Benchmark for CsNb6I11 (P6322)

Volume. Measurements give 34.67 Å³/atom (diffraction). Calculations give 35.11 Å³/atom with r2SCAN+rVV10.